Compound & Space group & Method & Calculated band gap [eV] & measured \\
\hline
InGaO$_3$ & R3m, No. 160 & DD-r2SCANH with spin-orbit coupling & 4.18 & InGaO3 (β-Ga2O3 type, C2/m): band gap = 3.3 eV (approximate) \\
tantalum borate (TaBO$_4$) & I4$_1$/a, No. 88 & HSE06 & 4.75 & - \\
Br$_4$Cl$_3$F & Amm2, No. 38 & HSE06 & 2.80 & - \\
KVBr$_6$ & R$\bar{3}$, No. 148 & HSE06 & 1.19 & - \\
rhombohedral perovskite rubidium germanium bromide & - & G0W0 with spin-orbit coupling & 2.69 & RbGeBr3 (perovskite): band gap = 2.74 eV \\
FrBaRhH$_6$ & F$\bar{4}$3m, No. 216 & HSE06 & 3.92 & - \\
ThOS & P4/nmm & HSE06 & 2.05 & band gap = 2.22 eV (single crystal, single-crystal optical absorption) \\
Cs$_2$K$_2$Nb$_4$S$_{11}$ & C2, No. 5 & r2SCANh & 1.94 & - \\